Computed values

At the DFT-r2SCAN level, Ca3Ag2F8 (space group P2/m, no. 10) shows an average volume per atom of 18.1 Å³ per atom. According to SevenNet-l3i5+D3(BJ) (machine-learned potential), ferroelectric LiTaO3 (space group R3c, no. 161) has an average volume per atom of 10.6 Å³ per atom. Experimentally, it has a volume of 10.57 Å³/atom (293 K, diffraction). At the DFT-PBEsol level, VFePt2 (space group Pmmn, no. 59) (remark: doubtful) shows an average volume per atom of 13.4 Å³ per atom. According to DFT-PBEsol, Au2GaTe3 (space group Cc, no. 9) has an average volume per atom of 29.4 Å³ per atom. At the SevenNet-0 (machine-learned potential) level, LiBiF4 (space group I41/a) shows an average volume per atom of 13.6 Å³ per atom. Experimentally, it has a volume of 13.25 Å³/atom (diffraction). According to DFT-HSE06, Ba2Mn2AlIn5 (space group I4/mmm, no. 139) (remark: not the ground state; doubtful) has an average volume per atom of 27.8 Å³ per atom. According to DFT-HSE06, Hg4Po3Te (space group Pm-3m, no. 221) has an average volume per atom of 29.7 Å³ per atom. According to DFT-PBEsol, Sr2Ca3Ir2 (space group P-1, no. 2) has an average volume per atom of 28.1 Å³ per atom.